{"compound": "Nb2O5", "space_group": "I4/mmm", "method": "r²SCAN+rVV10", "calculated min. direct gap [eV]": 1.450, "expt.": "Nb2O5 (orthorhombic, Pbam): band gap = 3.5 eV"}
{"compound": "NaLi2F3", "space_group": "Immm", "system": "at 4.5 GPa", "method": "HSE06@PBE", "calculated min. direct gap [eV]": 10.27}
{"compound": "Mo1 O8 Ta1 V1", "space_group": "Cm, monoclinic", "system": "+1% uniaxial strain along [001]", "method": "HSE06", "calculated min. direct gap [eV]": 2.780}
{"compound": "ordered Hf0.5Zr0.5O2", "space_group": "P-4m2, tetragonal", "system": "at 8 GPa", "method": "PBEsol", "calculated min. direct gap [eV]": 4.343}
{"compound": "GaS", "space_group": "R3m", "system": "+2.4% uniaxial strain along [0001]", "method": "PBE+D3(BJ)", "calculated min. direct gap [eV]": 1.799, "expt.": "unstrained GaS (P63/mmc): smallest direct gap = 3.05 eV"}
{"compound": "β-InSe", "space_group": "P63/mmc", "method": "PBE+D3", "calculated min. direct gap [eV]": 0.255, "expt.": "band gap = 1.28 eV"}
{"compound": "Br2 Cd1 I2 Mg1", "space_group": "Pmm2, orthorhombic", "method": "HSE06@PBE", "calculated min. direct gap [eV]": 3.335}
{"compound": "germanium monosulfide (GeS)", "system": "nanosheet, on the lattice of GeSe", "method": "HSE06", "calculated min. direct gap [eV]": 2.411}
{"compound": "Cu7 In1 O4", "space_group": "C2/m, monoclinic", "system": "-3% biaxial strain in the (001) plane, other dimensions held", "method": "HSE06+D3(BJ)", "calculated min. direct gap [eV]": 1.024}
{"compound": "rock-salt indium nitride", "method": "PBEsol", "remark": "doubtful: the gap is so narrow that the bands may be crossed or inverted", "calculated min. direct gap [eV]": 0.929, "expt.": "InN (P63mc): band gap = 0.7 eV (photoluminescence)"}
{"compound": "Fe1 S5 Th2", "space_group": "C2/c, monoclinic", "system": "no spin", "method": "HSE06", "calculated min. direct gap [eV]": 1.768}
{"compound": "O6 Pb1 Sr1 Ti2", "space_group": "P4/mmm, tetragonal", "method": "HSE03", "calculated min. direct gap [eV]": 3.182}
{"compound": "Ca1 F4 Mg1", "space_group": "P4/mmm, tetragonal", "method": "PBE0@PBE", "calculated min. direct gap [eV]": 9.192}
{"compound": "CaAl2HfO6", "space_group": "I-42m", "system": "on the lattice of PbAl2HfO6", "method": "PBEsol", "calculated min. direct gap [eV]": 3.008}
{"compound": "zinc-blende gallium phosphide", "method": "HSE06", "calculated min. direct gap [eV]": 2.565, "expt.": "smallest direct gap = 2.9 eV (300 K)"}
{"compound": "S3 Se1 Sn1 W1", "space_group": "P3m1, trigonal", "method": "HSE03", "calculated min. direct gap [eV]": 1.425}
{"compound": "As1 O5 Ta1", "space_group": "Pnma, orthorhombic", "system": "+1.2% shear strain between [100] and [001]", "method": "PBE", "calculated min. direct gap [eV]": 3.062}
{"compound": "Ga1 Ge2 Sb1 Te5", "space_group": "Cm, monoclinic", "method": "HSE06", "calculated min. direct gap [eV]": 0.641}
{"compound": "Be1 Li1 P1", "space_group": "P4/nmm, tetragonal", "method": "HSE06", "calculated min. direct gap [eV]": 2.271}
{"compound": "rutile-type zirconia", "method": "PW91", "calculated min. direct gap [eV]": 3.662, "expt.": "ZrO2 (monoclinic, P21/c): smallest direct gap = 5.3 eV (electron energy loss spectroscopy)"}
{"compound": "rock-salt strontium telluride", "space_group": "Fm-3m, cubic", "system": "+2% uniaxial strain along [111]", "method": "GW (G₀W₀@PBE)", "calculated min. direct gap [eV]": 3.639, "expt.": "unstrained SrTe (Fm-3m): smallest direct gap = 3.6 eV (optical spectroscopy)"}
{"compound": "rock-salt lanthanum phosphide", "space_group": "Fm-3m, cubic", "method": "PBE0", "remark": "doubtful: the step to a band edge, which was taken from another method's bands, may not hold here", "calculated min. direct gap [eV]": 1.172}
{"compound": "ordered Al0.5Ga0.5N", "space_group": "R-3m, rhombohedral", "method": "HSE06@PBE", "calculated min. direct gap [eV]": 3.897}
{"compound": "Al3 As1 P1 Sb1", "space_group": "Cm, monoclinic", "system": "on the lattice of Ga3PAsSb", "method": "PBE+D3(BJ)", "calculated min. direct gap [eV]": 0.861}